crystal & space group & experiment & theory & volume [Å³/atom] \\
\hline
rhombohedral In9Sn7PTe15 & R-3m & - & r2SCAN+rVV10 & 29.9 \\
monoclinic Ca2PaN3 & C2/c & - & r2SCAN & 15.4 \\
TaWCoPb & P4/nmm & - & r2SCAN & 18.7 \\
orthorhombic Zr5Ge3 & Pnma & - & r2SCAN & 20.1 \\
orthorhombic CoRuAlSi & Pmma & - & r2SCAN & 11.8 \\
hexagonal NaMgPt6Ag2B2 & P6/mmm & - & r2SCAN & 16.3 \\
triclinic Mn3H13P7O17 & P1 & - & r2SCAN+U+rVV10 & 13.1 \\
tetragonal La2Cu2In & P4/mbm & volume 24.39 Å³/atom (diffraction) & r2SCAN & 24.3 \\
CaPTe3 & R-3 & - & r2SCAN+rVV10 & 33.1 \\
RbNbSeS & P63mc & - & r2SCAN+rVV10 & 22.3 \\
Li2U3V2O15 & I41/amd & - & r2SCAN & 15.2 \\
rhombohedral CuMnS2 & R3m & - & r2SCAN & 17.0 \\